Calculated properties

DFT-PBEsol gives Ti2ZnSi (space group Pmmm) a bulk elastic modulus of 140 GPa.
PBE+D3(BJ) gives the (100) surface of In3Al2As2Sb3 (space group Imm2) (6.7 Å film) an EA of 4.6 eV.
DFT-r2SCAN predicts that a neutral H vacancy in fluorite-type LuH2 (space group Fm-3m) (24-atom cell) has an average outward displacement of the defect's nearest neighbors of -0.001 Å and a largest host-atom relaxation distance of 0.023 Å.
r²SCAN+rVV10 predicts that the (110) surface of MgO (space group F-43m) (11.2 Å film) has an E$_{vac}$ − E$_{VBM}$ of 5.8 eV. In the lab, MgO (Fm-3m) shows an ionisation energy of 9.1 eV (UPS).
HSE06@PBE gives InAgK$_{2}$Cl$_{6}$ (space group No. 225) a calculated bandgap of 2.2 eV.
rev-vdW-DF2 gives a sheet of Hf3SSe5 (space group R3) (1 layer) an effective mass of electrons of 0.34 m₀.
DFT-HSE06 predicts that the (11-20) facet of AlIn$_{2}$As$_{2}$Sb (space group No. 156) (film 8.7 angstroms in thickness) has an EA of 3.7 eV.
DFT-PBE predicts that a film with its surfaces parallel to the (0001) planes of Cd$_{3}$Sc (slab thickness of about 7 Å) has a calculated bandgap of 0.0 eV.
DFT-PBE gives the (11-20) facet of InCuAgPd (space group No. 156) (film 7.6 angstroms in thickness) (remark: doubtful) a density of states within about 0.2 eV of the Fermi energy of 0.419 states/eV per atom.
DFT-PBE gives Sc2BiO4Br (space group P4/mmm) a calculated bandgap of 2.4 eV.
r²SCAN+rVV10 gives the Bi$_\text{Ge}$ defect (next to 1 S and 2 Se) in ordered Sn$_{0.25}$Ge$_{0.75}$S$_{0.25}$Se$_{0.75}$ (space group No. 6) (substitution level 1/12) a cell parameter a of 4.592 Å, a b of 3.811 Å, a lattice parameter c of 11.01 Å, an average distance from the impurity site to the 3 nearest atoms of 2.780 Å and a relative change in volume per atom of 0.842 %.
DFT-PBEsol predicts that Ag2S (space group Cmcm) has a volume per atom of 19 Å³/atom. In the lab, Ag2S (P21/c) shows a volume of 18.95 Å³/atom (diffraction).
PBE0@PBE predicts that the (010) facet of Sn$_{2}$MgO$_{3}$ (space group No. 11) (film 4.0 angstroms in thickness) has a calculated min. direct gap of 3.704 eV.
DFT-PBEsol gives the (100) facet of Pt$_{2}$LaGeSi (space group No. 129) (film 4.4 angstroms in thickness) a WF of 4.2 eV.
DFT-r2SCAN gives the (10-10) surface of LiCl (space group P63mc) (10.2 Å film) an EA of 1.4 eV.
DFT-PBEsol gives a film with its surfaces parallel to the (110) planes of HgTe (ca. 12 Å thick, outermost tellurium exchanged for sulfur) a mean nearest-neighbour (NN) spacing of 2.660 Å, a distance between the outermost atomic planes of 8.787 Å and a shortest interatomic distance between a substituted site and the remainder of the film of 2.548 Å.
DFT (LDA) predicts that CdHgSSe (space group P3m1) (remark: doubtful) has a stiffness matrix element C44 of 13.14 GPa, a polycrystalline Poisson's ratio ν (Hill average) of 0.390, a longitudinal acoustic velocity (polycrystalline average) of 3.503 km/s, an aggregate shear-wave velocity V$_{S}$ of 1.489 km/s and a Θ$_{D}$ (elastic) of 169.3 K.
DFT-PBEsol predicts that the (110) facet of ordered Ga$_{0.5}$Al$_{0.5}$As (space group No. 31) (film 10.8 angstroms in thickness) has an E$_{vac}$ − E$_{VBM}$ of 4.9 eV.
DFT (LDA) predicts that the V$_\text{Se}$ (q = 0) defect in NbSe$_{2}$ (space group No. 194) (Nb-rich limit, 24-atom supercell) (remark: doubtful: it includes the strain energy of another functional's geometry) has an E$_{f}$ of 1.2 eV.
DFT-PBEsol gives the (110) facet of beta-GaN (film 4.8 angstroms in thickness) an EA of 4.3 eV. In experiments on GaN (P63mc), the electron affinity is 4.1 eV (n-type).
DFT (LDA) predicts that AlB2-type LuB$_{2}$ has a calculated bandgap of 0.0 eV.
DFT-PBE predicts that RuSi2 (space group Fm-3m) has a volume per atom of 15 Å³/atom.
DFT-PBEsol predicts that the (100) facet of ordered NiGe$_{0.5}$Si$_{0.5}$ (space group No. 4) (film 4.6 angstroms in thickness) has a WF of 4.7 eV.
DFT (LDA) predicts that AgInTe2 (space group I-42d) has a stiffness matrix element C44 of 21.80 GPa, a polycrystalline Poisson's ratio ν (Hill average) of 0.358, a longitudinal acoustic velocity (polycrystalline average) of 3.376 km/s, an aggregate shear-wave velocity V$_{S}$ of 1.588 km/s and a Θ$_{D}$ (elastic) of 167.6 K. Experimentally, it has a longitudinal speed of sound of 3.12 km/s (at room temperature, by ultrasonic pulse-echo, on a polycrystal), a transverse speed of sound of 1.5 km/s (at room temperature, by ultrasonic pulse-echo, on a polycrystal) and a Debye temperature of 155.9 K (extrapolated to 0 K).